{"formula": "Y6CuSe3S2(010)", "sg": "C2/m", "case": "5.9 Å film", "xc": "HISS", "remark": "doubtful: it includes the strain energy of another functional's geometry", "γ_surf [J m-2]": 1.04}
{"formula": "LiAgGa2S4", "sg": "I-4", "case": "lead substitutional on silver, 1 in 4", "xc": "PBEsol", "substitution energy [eV]": 1.78}
{"formula": "NiB", "sg": "Cmcm", "case": "aluminum substitutional on nickel, 1 in 12", "xc": "HSE06", "DOS near E_F (about ±0.4 eV) [states/eV per atom]": 0.243}
{"formula": "ZrSnSe4", "sg": "Pmn21", "xc": "vdW-DF-cx", "remark": "doubtful: it includes the strain energy of another functional's geometry", "formation enthalpy [eV atom⁻¹]": -0.79}
{"formula": "Rh2WO6", "sg": "P42/mnm", "case": "(001) surface, 13.5 Å film", "xc": "HSE06", "calculated electronic band gap [eV]": 0.69}
{"formula": "AlP3(11-20)", "sg": "R-3m", "case": "10.6 Å film", "xc": "r²SCAN+rVV10", "calculated direct band gap [eV]": 0.288}
{"formula": "WIrNi4", "sg": "F-43m", "xc": "r2SCAN", "cell volume per atom [Å^3/atom]": 11.6}
{"formula": "CdGaSbSe(11-20)", "sg": "R3m", "case": "6.5 Å film", "xc": "HSE06", "ionization potential (IP) [eV]": 5.52}
{"formula": "ordered Sn0.25Ge0.5625Si0.1875", "sg": "P1", "case": "indium substitutional on germanium (site 7 of 9), 1 in 18", "xc": "PET-OMat-S (machine-learned potential)", "substitution energy [eV]": 0.61}
{"formula": "ordered W0.875Mo0.125", "sg": "Im-3m", "case": "neutral tungsten vacancy (next to 2 Mo and 6 W), 32-atom cell", "xc": "LDA", "DOS near E_F (about ±0.4 eV) [states/eV per atom]": 0.504}
{"formula": "Ti2In5(100)", "sg": "P4/mbm", "case": "14.9 Å film", "xc": "r²SCAN+rVV10", "DOS near E_F (about ±0.2 eV) [states/eV per atom]": 0.815}
{"formula": "MoIr2", "case": "(001) film, about 11 Å thick ({0001} on the underlying hexagonal axes), with Ni for the outermost Ir", "xc": "HSE06", "E_vac − E_F [eV]": 4.51}
{"formula": "Ce2YCd9", "sg": "Immm", "xc": "SCAN+rVV10", "total magnetic moment per atom [Bohr magnetons per atom]": 0.19}
{"formula": "L21 GdCu2In(110)", "case": "9.3 Å film", "xc": "PBEsol", "E_vac − E_F [eV]": 3.50}
{"formula": "YRh3B2", "sg": "P6/mmm", "case": "gallium substitutional on boron, 1 in 12", "xc": "r2SCAN", "lattice parameter along the a axis [angstrom]": 5.392, "c lattice constant [angstrom]": 3.187, "average distance from the dopant site to its 6 nearest neighbors [angstrom]": 2.475, "ΔV/V (per-atom volumes) [%]": 2.217}
{"formula": "HfNi6Si6", "sg": "P6/mmm", "xc": "SevenNet-0 (machine-learned potential)", "elastic constant C44 [GPa]": 54.09, "Poisson's ratio (Voigt–Reuss–Hill average)": 0.352, "longitudinal wave velocity of the polycrystalline aggregate [km/s]": 5.950, "v_t (polycrystal) [km/s]": 2.841, "elastic-constant Debye temperature T_D [K]": 413.2}
{"formula": "Ni2Se3S", "case": "neutral Se-on-Ni antisite (next to 2 S and 4 Se) in a sheet, 36-atom cell, from the pure elements", "xc": "PBEsol", "formation energy E_f [eV]": 1.47}
{"formula": "NaBH3(110)", "sg": "P-1", "case": "11.2 Å film", "xc": "TM", "remark": "doubtful", "calculated electronic band gap [eV]": 1.59}
{"formula": "Cs2SrSn2S4", "sg": "C2/m", "case": "(110) surface, 7.9 Å film", "xc": "r2SCAN", "electron affinity (EA) [eV]": 2.47}
{"formula": "Cd4HgZnTe6", "sg": "R3", "xc": "LDA", "calculated max. energy gap near E_F [eV]": 0.308, "calculated energy separation between the highest filled and lowest empty states [eV]": 0.308}
{"formula": "ZrS2", "sg": "P21/m", "case": "(100) surface, 19.2 Å film", "xc": "HSE06", "calculated electronic band gap [eV]": 1.97, "lab value": "bulk ZrS2 (1T octahedral layered, P-3m1): band gap 1.68 eV"}
{"formula": "MnRhTe(110)", "sg": "F-43m", "case": "6.4 Å film", "xc": "r²SCAN+SOC", "remark": "doubtful: it includes the strain energy of another functional's geometry", "γ_surf [J m-2]": 0.92}
{"formula": "LuZnSn2", "sg": "P4/nmm", "case": "(100) surface, 6.4 Å film", "xc": "vdW-DF2", "E_vac − E_F [eV]": 4.52}
{"formula": "Ag5ZnIn", "sg": "P4/mmm", "case": "neutral In interstitial, 28-atom cell", "xc": "r²SCAN+SOC", "DOS near E_F (about ±0.4 eV) [states/eV per atom]": 0.283}